ordered In0.125Al0.875As0.875P0.125 (Cm), -1.5% biaxial strain in the (100) plane by DFT-r2SCAN -> longest P bond length in the first coordination shell 2.546 Å, out-of-plane strain ε⊥ for the (100) orientation 0.769 %
Au2Al2C3 (R3m), at 3 GPa by DFT-r2SCAN -> V/N 13.1 Å³ per atom
silicon tetrafluoride (SiF4) (C2/c) by optB86b-vdW -> computed band gap 8.01 eV
PbSnZnSe3 (I4mm) by DFT-PBEsol -> enthalpy of formation -0.40 eV per atom
CsAlSe2 (C2/c) by SevenNet-l3i5 (machine-learned potential) -> enthalpy of formation -1.22 eV per atom
holmium polonide (HoPo) (I4/mmm), +3% biaxial strain in the (001) plane by MS-PBEl -> magnetic moment per atom 0.00 Bohr magnetons per atom
ZnMn2TiO6 (R3), -0.75% biaxial strain in the (0001) plane by PBEsol+DMFT -> maximum dynamically screened moment of a d shell in the paramagnetic state 4.775 μB, max. d-shell μ_inst 4.798 μB
IrPt5Cu4 (P4/mmm) by PET-OMat-S (machine-learned potential) -> lowest zone-centre optic mode frequency (negative when imaginary) 36.03 cm⁻¹
Mg2PbSnSe4 (P2/m) by DFT-HSE06 -> ⟨d⟩ from the Se site to its 6 NNs 2.906 Å
Pd2In3 (P-3m1), -2.4% biaxial strain in the (0001) plane by DFT-PBEsol -> 589 nm reflectivity 59.29 %, optical constant n at 589 nm 2.600, extinction coefficient κ (λ = 589 nm) 3.548, optical constant n at 193 nm 1.240, extinction coefficient κ (λ = 193 nm) 1.857
low quartz (silica), +1.5% shear strain between [0001] and [11-20] by DFT-HSE06 -> computed minimum direct energy gap 8.012 eV, strain energy Es 0.459 meV atom⁻¹, stress in shear 0.810 GPa; vs experiment: unstrained SiO2 (P42/mnm): optical gap = 8.75 eV (single crystal, 290 K, optical absorption threshold)
ordered In3P0.5Sb1.5Bi (Cm) by DFT (LDA) -> density of states within about 0.4 eV of the Fermi energy 0.109 states/eV per atom